Calculated properties

| Formula | Symmetry | Method | Remark | Energy of formation [eV per atom] | expt. |
|---|---|---|---|---|---|
| triclinic H12CuGeN2O6 | P-1 | rev-vdW-DF2 | - | -0.88 | - |
| trigonal Au3Cu3Sn5Sb | P3m1 | MACE-MPA-0 (machine-learned potential) | - | -0.10 | - |
| trigonal Al3P2As | P3m1 | r2SCAN | doubtful: it includes the strain energy of another functional's geometry | -0.71 | - |
| cubic ordered Sn0.375Si0.625 | P-43m | PET-OMat-S (machine-learned potential) | - | 0.15 | - |
| cubic LaFe7O12 | Im-3 | PBE+U | - | -1.88 | - |
| Fe6Co5Ni | Pmmm | LDA | doubtful: it includes the strain energy of another functional's geometry | 0.11 | - |
| monoclinic W2TiVO8 | Cm | LDA | doubtful: it includes the strain energy of another functional's geometry | -2.61 | - |
| LiAlZr2O6 | Pmm2 | LAK | doubtful: it includes the strain energy of another functional's geometry | -3.12 | - |
| orthorhombic BaSrZr2O6 | Amm2 | SCAN | doubtful: it includes the strain energy of another functional's geometry | -3.66 | - |
| rhombohedral TiSiCSn | R3m | rev-vdW-DF2 | - | 0.29 | - |
| tetragonal Rb2HCl | P4/mbm | PBEsol | doubtful: it includes the strain energy of another functional's geometry | -1.03 | - |
| hexagonal TiNiGa | P-62m | MS2 | doubtful: it includes the strain energy of another functional's geometry | -0.58 | - |
| rhombohedral antimony selenide | - | PBE+D3(BJ) | - | -0.27 | Sb2Se3 (Pnma): formation enthalpy = -127.9 kJ/mol (powder, 298.15 K, direct-synthesis block calorimetry) |
| PbBe3O4 | P-62c | PBEsol | - | -2.33 | - |
| trigonal Ti2NbN3 | P-3m1 | LAK | doubtful: it includes the strain energy of another functional's geometry | -1.50 | - |
| AlGaN2 | P-6m2 | PET-OMAD-S (machine-learned potential) | doubtful: it includes the strain energy of another functional's geometry | -0.54 | - |
| monoclinic BaCu2As2 | C2/m | RPBE | - | -0.54 | - |
| monoclinic Ti3Ni3Al2 | Pm | PBE | doubtful: it includes the strain energy of another functional's geometry | -0.40 | - |
| trigonal ordered Ga0.25In0.75N | P3m1 | LDA | - | -0.27 | - |
| tetragonal Ti2CoCu | P4/mmm | AM05 | doubtful: it includes the strain energy of another functional's geometry | -0.21 | - |
| monoclinic Ba2SrTi3O9 | Pm | PBEsol | - | -3.20 | - |
| monoclinic ZrSn2PtTe8 | C2/m | PET-OMAD-S (machine-learned potential) | - | -0.30 | - |
| cubic perovskite barium titanate | - | PBEsol | - | -3.18 | BaTiO3 (P4mm): formation enthalpy = -1659.8 kJ/mol (298 K) |
| rhombohedral Ca2MnMoO6 | R-3m | PBE+U | - | -2.56 | - |